Q: What does DFT (r2SCAN) give for Na(NH₃)BH₄ (Cc) (no spin)?
A: The theoretical energy gap is 5.79 eV.

Q: What does GW (G0W0 from r2SCAN) give for aluminum nitride (Fm3̄m)?
A: The theoretical energy gap is 6.89 eV.
Measurements on AlN (wurtzite, P63mc) find a band gap of 6.2 eV (298 K).

Task: estimate the hybrid DFT (HSE06) result for ZnSc2Se4 (Fd-3m).
Answer: theoretical energy gap 0.99 eV
When it is measured, the band gap is 1.35 eV (powder, diffuse reflectance).

Task: estimate the an optimally tuned hybrid with spin-orbit coupling result for SrCa(CO₃)₂ (R3̄).
Answer: theoretical energy gap 9.37 eV

Q: What does hybrid DFT (HSE06) give for strontium tellurite (P2₁3)?
A: The theoretical energy gap is 5.22 eV.

Task: estimate the hybrid DFT (HSE06) result for AgPdF3 (Imma).
Answer: theoretical energy gap 3.39 eV

Task: estimate the hybrid DFT (HSE06) result for Sr₂Bi₂O₅ (P2₁/m).
Answer: theoretical energy gap 3.27 eV

Task: estimate the DFT (r2SCAN) result for CePt4Cd (F-43m).
Answer: theoretical energy gap 0.00 eV